{"formula": "cubic CaSiO3 perovskite", "sg": "Pm-3m", "case": "Fe substituting for Ca, 1 in 8", "xc": "TPSS", "net spin moment of the cell [μB]": 4, "largest spin moment on one atom [μB]": 3.594}
{"formula": "Ga4TeS3", "sg": "P3m1, #156", "case": "bismuth dopant on a tellurium site, 1 in 4", "xc": "r2SCAN+D4", "calculated gap between filled and empty levels [eV]": 0.000}
{"formula": "α-SnS", "sg": "Pnma", "case": "As substituting for S, 1 in 16", "xc": "DFT (PBEsol)", "remark": "doubtful: it relaxed to a cell whose proportions differ from the given one's by over 8%", "substitution energy [eV]": 1.55}
{"formula": "Ba4PdP2", "sg": "I-42d", "case": "Ir substituting for Pd, 1 in 4", "xc": "HSE06 hybrid DFT", "remark": "doubtful: it includes the strain energy of another functional's geometry", "substitution energy [eV]": 2.44}
{"formula": "Sr4Mg2BiP3", "sg": "Cm, #8", "xc": "GW (G0W0 from HSE06)", "calculated band gap [eV]": 1.43}
{"formula": "In3GaV4O16", "sg": "C2, #5", "xc": "SCAN+rVV10", "electron effective mass [electron masses]": 2.17}
{"formula": "Mg4Ag3Sn", "sg": "R-3m", "case": "neutral Sn vacancy, 32-atom cell, from the pure elements", "xc": "PET-MAD-S 1.6 (machine-learned potential)", "formation energy [eV]": 0.53}
{"formula": "Ni6Cu5Al(001)", "sg": "Immm, #71", "case": "10.7 Å film", "xc": "HSE06 hybrid DFT", "density of states within about 0.2 eV of the Fermi level [states/eV per atom]": 0.427}
{"formula": "YZrP2", "sg": "R-3m", "case": "neutral P interstitial, 28-atom cell", "xc": "HISS", "density of states within about 0.4 eV of the Fermi level [states/eV per atom]": 0.285}
{"formula": "NbAu2", "sg": "P6/mmm", "case": "W substituting for Nb, 1 in 9", "xc": "PBEsol+DMFT", "largest lasting moment of a d shell in the paramagnet [μB]": 0.196, "largest instantaneous moment of a d shell [μB]": 1.779}
{"formula": "Rb2MgCl2Br2", "sg": "I4/mmm", "case": "(100) surface, 12.5 Å film", "xc": "r2SCAN+rVV10", "ionization energy [eV]": 6.00}
{"formula": "MnRh2Al", "sg": "Fm-3m, #225", "xc": "DFT (PBEsol)", "magnetic moment [μB per atom]": 1.01}
{"formula": "Rb2NaRhBr6", "case": "(10-10)-oriented film, about 13 Å thick (on the ordered crystal's own axes), with K for the outermost Rb", "xc": "r2SCAN meta-GGA", "ionization energy [eV]": 5.78}
{"formula": "Sr3PdCu", "sg": "P21/m, #11", "xc": "HSE06 hybrid DFT", "calculated band gap [eV]": 0.00}
{"formula": "WMoS4", "sg": "P-6m2, #187", "case": "bismuth dopant on a sulfur site (next to 3 Mo), 1 in 16", "xc": "HSE12", "calculated widest gap near the Fermi level [eV]": 0.912, "calculated gap between filled and empty levels [eV]": 0.039, "net spin moment of the cell [μB]": 1, "largest spin moment on one atom [μB]": 0.154, "experimental value": "undoped WMoS4 (alloy, P63/mmc): band gap = 1.4 eV (photoluminescence at ambient conditions)"}
{"formula": "HfZrTi2O8", "sg": "P422, #89", "xc": "r2SCAN meta-GGA", "density [g/cm³]": 6.539, "mean distance to the nearest neighbour [Å]": 1.922, "lattice constant a [Å]": 5.069, "lattice constant c [Å]": 4.876, "mean distance from Hf to its 8 nearest neighbours [Å]": 2.181, "mean distance from Zr to its 8 nearest neighbours [Å]": 2.199}
{"formula": "ScSbSe2Te", "case": "atomically thin sheet", "xc": "DFT (PBEsol)", "remark": "doubtful", "electron affinity [eV]": 3.92}
{"formula": "Y2Cu3Ga2", "sg": "C2/m, #12", "xc": "HSE06 hybrid DFT", "volume [Å³ per atom]": 18.3}
{"formula": "SrBiAs", "sg": "C2/c, #15", "xc": "rev-vdW-DF2", "remark": "doubtful", "density of states within about 0.4 eV of the Fermi level [states/eV per atom]": 0.329}
{"formula": "IrPd8", "sg": "I4/mmm", "case": "(001) surface, 5.8 Å film", "xc": "vdW-DF2", "density of states within about 0.2 eV of the Fermi level [states/eV per atom]": 2.100}
{"formula": "W2Mo3S6Se4", "sg": "Cm", "xc": "GFN1-xTB (tight binding)", "remark": "doubtful", "electron effective mass [electron masses]": 1.02}
{"formula": "MnGaGe", "sg": "P4/nmm, #129", "case": "silver dopant on a manganese site, 1 in 8", "xc": "DFT-LDA", "density of states within about 0.4 eV of the Fermi level [states/eV per atom]": 0.666, "spin polarisation near the Fermi level [%]": -30.64, "largest spin moment on one atom [μB]": 1.371}
{"formula": "Ca4YSe5(110)", "sg": "I4/m, #87", "case": "13.0 Å film", "xc": "DFT (PBEsol)", "work function [eV]": 2.32}
{"formula": "Nb14MoIn", "sg": "P4/mmm, #123", "case": "tantalum dopant on a niobium site (site 2 of 5), 1 in 28", "xc": "r2SCAN meta-GGA", "density of states within about 0.4 eV of the Fermi level [states/eV per atom]": 1.035}